First-principles data

Crystal	Symmetry	Case	Theory	Remark	Result	experiment
Zr2Ga(100) surface	I4/mcm	9.9 Å film	GGA-PBEsol	-	density of states within about 0.2 eV of the Fermi level 1.018 states/eV per atom	-
CdSnSb2	I-42d	under +0.75% of biaxial strain in the (001) plane	GGA-PBEsol	doubtful	lattice constant c 12.85 Å	-
beta-HgS	F-43m	-	HSE	doubtful: the run may have ended in a false, metastable or unconverged electronic or spin state	theoretical band gap 0.00 eV	HgS (F-43m): optical gap = 0.54 eV (film, absorption edge from transmission and reflection)
InGa3As4	P-4m2	In_i[0], 32-atom cell	LDA	-	largest shift of a host atom 1.582 Å	-
CaZn2Ge2(100) surface	P4/nmm	4.2 Å film	PBE+D3(BJ)	-	density of states within about 0.2 eV of the Fermi level 0.384 states/eV per atom	-
GaAl2N3	Imm2	(010) surface, 18.7 Å film	BLYP	-	ionization potential 5.41 eV	-
SnCuO2	P4mm	Cd_Cu, 1 in 8	PBE+D3(BJ)	doubtful	density of states within about 0.4 eV of the Fermi level 0.334 states/eV per atom	-
Bi3SbS2TeSe3	Cm	ultrathin sheet, 2 layers	PBEsol+D3	doubtful	ionization potential 5.77 eV	-
Ge3Si3C2	R3m	Ga_Si (next to 3 C and 1 Si), 1 in 12	GGA-PBE	-	lattice constant a 3.557 Å; lattice constant c 36.20 Å; mean distance from the doped site to its 4 nearest neighbours 2.285 Å; change in volume per atom 0.882 %	-
GeSSe	P-3m1	neutral S vacancy, 54-atom cell	vdW-DF-cx	-	density of states within about 0.4 eV of the Fermi level 0.225 states/eV per atom	-
Si2CGe	Pmm2	Co substituting for Si (next to 2 Ge and 2 Si), 1 in 16	GGA-PBE	-	substitution energy -2.70 eV	-
LaYAl2O6	R32	Cd_Al, 1 in 8	PET-OMat-S (machine-learned potential)	-	substitution energy 7.17 eV	-
Zr2GeSiO8	Cmm2	V_O[0] (site 2 of 4), 24-atom cell, from the pure elements	GGA-PBE	-	defect formation energy 3.50 eV	-
Ga3P2As	P3m1	-	HSE06@PBE	-	theoretical smallest direct gap 2.106 eV	-
rock-salt ZrC(001) surface	Fm-3m	14.0 Å film	MACE-MPA-0 (machine-learned potential)	-	surface energy 2.08 J/m²	ZrC (Fm-3m): mean surface energy = 0.9 J/m²
MoCoSi	F-43m	-	GGA-PBE	-	elastic constant C11 309.1 GPa; elastic constant C12 153.4 GPa; elastic constant C44 84.93 GPa; Poisson's ratio (Hill average) 0.324; longitudinal speed of sound in a polycrystal 6.646 km/s; transverse speed of sound in a polycrystal 3.393 km/s	-